{"compound": "PdBr2F", "space_group": "Immm", "method": "optB86b-vdW", "density ρ [g/cm^3]": 5.45, "decomposition energy (negative if stable) [meV/atom]": -17, "electronic density of states at the Fermi level N(EF) [per eV per atom]": 0.36}
{"compound": "Pd4ZnAl3", "space_group": "Im-3m", "system": "wavelength: 633, thickness: 10", "method": "PBEsol, from the optical spectrum", "intraband plasma frequency [eV]": 7.78}
{"compound": "LiTi3N4", "space_group": "Cmmm", "method": "PET-OMAD", "isochore slope dP/dT at 300 K computed with a machine-learned force field [MPa/K]": 5.21}
{"compound": "ThSiS", "space_group": "I4/mmm", "method": "r2SCAN+rVV10", "solar absorption efficiency of a flat surface [%]": 53, "−ε1/ε2 at 1064 nm": 0.00, "reflectance at 1064 nm [%]": 57, "luminous transmittance in daylight (10 nm film) [%]": 39, "absolute reflectance anisotropy between polarizations at 1064 nm [points]": 27}
{"compound": "RhGa3", "space_group": "P42/mnm", "method": "r2SCAN+D4", "resistivity times electron mean free path along the axis where the product is largest [10⁻¹⁶ Ω m²]": 87.5, "plasma frequency ratio (largest/intermediate)": 1.5}
{"compound": "Ta2BS2", "space_group": "P-3m1", "method": "r2SCAN+rVV10, for the best-conducting or the mean polarisation", "lowest plasmon energy (best-conducting or mean polarization) [eV]": 22.36}
{"compound": "As2O3Te2Cl8", "space_group": "P-43m", "method": "r2SCAN+rVV10", "density ρ [g/cm^3]": 2.81, "decomposition energy (negative if stable) [meV/atom]": 52, "atomization energy per atom [eV atom⁻¹]": 2.93}
{"compound": "InGa3SeS3", "space_group": "P3m1", "system": "gap: own, wavelength: 589, thickness: 500", "method": "r2SCAN meta-GGA", "computed blueshift of the optical absorption onset from the electronic band gap [eV]": 0.42, "computed Kane energy EP of the lowest direct interband transition [eV]": 2.51, "polarization anisotropy of the absorption onset [eV]": 1.15, "α at λ = 589 nm [per μm]": 2.18, "photovoltaic efficiency limit for an absorber thickness of 500 nm [%]": 22.8, "real refractive index (589 nm)": 3.10}
{"compound": "CaPdAs", "space_group": "I41md", "method": "GGA-PBEsol", "computed band-gap energy [eV]": 0.00}
{"compound": "SrGaGeH", "space_group": "P3m1", "method": "G0W0 with spin-orbit coupling", "computed band-gap energy [eV]": 1.24}
{"compound": "Hf3Hg2B4", "space_group": "P-3m1", "system": "wavelength: 1064, thickness: 10", "method": "r2SCAN, for the best-conducting or the mean polarisation", "remark": "above a zero of ε1 at 0.68 eV that is too damped to count", "lowest plasmon energy (best-conducting or mean polarization) [eV]": 19.13}
{"compound": "PrMg2PdZn2", "space_group": "Amm2", "method": "a learned potential, at 300 K with vibrations, on a structure that the potential relaxed and DFT didn't", "vibrationally corrected equilibrium volume at 300 K (machine learning interatomic potential) [Å³/atom]": 19.92}
{"compound": "KNaMgTiO4", "space_group": "I-4", "method": "r2SCAN meta-GGA", "density ρ [g/cm^3]": 2.83, "atomization energy per atom [eV atom⁻¹]": 5.14}
{"compound": "IrNbO2Cl4", "space_group": "Cm", "method": "r2SCAN+rVV10", "cell volume per atom [Å³/atom]": 19.1}
{"compound": "PbHSeBr", "space_group": "C2/m", "method": "r2SCAN meta-GGA", "mh* along the heaviest direction [mₑ]": 2.84, "splitting between the top two valence bands at the VBM [eV]": 0.72, "minimum CB to CB+1 separation ΔE_min around the CBM [eV]": 0.65, "minimum splitting between the top two valence bands near the VBM [eV]": 0.52, "average effective mass of the heavier carrier (r2SCAN) [mₑ]": 0.94}
{"compound": "SrPb2Sb2", "space_group": "P-3m1", "method": "r2SCAN meta-GGA", "formation energy from the elements [eV atom⁻¹]": -0.55}
{"compound": "BiSI", "space_group": "Pnma", "method": "HSE06+D3", "formation energy from the elements [eV atom⁻¹]": -0.48, "lab value": "formation enthalpy = -121.7 kJ/mol, or -0.4204 eV/atom (powder, 298 K, EMF of concentration cells)"}
{"compound": "ZnBe2Br6", "space_group": "Pmm2", "method": "rev-vdW-DF2", "density ρ [g/cm^3]": 4.07, "decomposition energy (negative if stable) [meV/atom]": 18}
{"compound": "MgZr2N3", "space_group": "C2/m", "method": "GGA-PBEsol", "density ρ [g/cm^3]": 6.03, "electronic density of states at the Fermi level N(EF) [per eV per atom]": 0.22}
{"compound": "ordered Ga0.2Al0.8N", "space_group": "P3m1", "method": "r2SCAN meta-GGA", "cell volume per atom [Å³/atom]": 10.6}
{"compound": "BeB2C2", "space_group": "Pmm2", "method": "DFT-LDA", "TDDFT absorption depth at 30.4 nm [nm]": 42.9, "TDDFT absorption depth at 58.4 nm [nm]": 7.6, "TDDFT reflectance at 30.4 nm [%]": 1.09, "TDDFT reflectance at 58.4 nm [%]": 26.8}
{"compound": "Ti2MoGa", "space_group": "Cmcm", "method": "r2SCAN meta-GGA", "formation energy from the elements [eV atom⁻¹]": -0.43}
{"compound": "CsCrSbO6", "space_group": "P21/m", "method": "r2SCAN meta-GGA", "cell volume per atom [Å³/atom]": 18.0}
{"compound": "3R-Nb2CS2", "method": "r2SCAN meta-GGA", "cell volume per atom [Å³/atom]": 16.6, "lab value": "volume = 15.76 Å³/atom (diffraction)"}